HSE06 run on FeNiCo in Imm2, no. 44 finished: net magnetic moment μ = 1.97 Bohr magnetons per atom; vs lab value: Fe0.333Co0.333Ni0.333 (alloy, Fm-3m): saturation moment per atom 1.702 μB (5 K, SQUID magnetometry)
AM05 run on HfMnF6 in Fm-3m, no. 225 finished: net magnetic moment μ = 0.62 Bohr magnetons per atom
GGA-PBEsol run on Mg2CaEu3 in P4/mmm, no. 123 finished: net magnetic moment μ = 3.68 Bohr magnetons per atom
BEEF-vdW run on Ca2Pd2CoNiP4 in C222 finished: net magnetic moment μ = 0.12 Bohr magnetons per atom
r²SCAN+rVV10 run on Cr2MgO5 in Cmcm, no. 63 finished: net magnetic moment μ = 0.50 Bohr magnetons per atom
r²SCAN+rVV10 run on CuKCs2F6 in Fm-3m, no. 225, ε_biax = -1.6% in the (111) plane finished: net magnetic moment μ = 0.20 Bohr magnetons per atom
LAK run on AgTi in Pmma, no. 51, +2.4% (010) biaxial strain, out-of-plane dimension fixed finished: net magnetic moment μ = 0.70 Bohr magnetons per atom
r²SCAN+rVV10 run on Fe2Co in I4/mmm, at 12 GPa finished: net magnetic moment μ = 2.43 Bohr magnetons per atom
LDA run on CrTe2 in Pa-3 finished: net magnetic moment μ = 0.89 Bohr magnetons per atom; vs lab value: CrTe2 (P-3m1): saturation moment per atom 0.7 μB (magnetisation)
LDA run on MnCoCaGe2 in I-4m2, no. 119, ε_biax = +0.5% in the (001) plane finished: net magnetic moment μ = 0.43 Bohr magnetons per atom
r²SCAN run on L12 PtMn3, -1.2% [110] uniaxial strain finished: net magnetic moment μ = 3.09 Bohr magnetons per atom
vdW-DF2 run on La6MnZnN2 in I4/mmm, -2.4% biaxial strain in the (110) plane finished: net magnetic moment μ = 0.32 Bohr magnetons per atom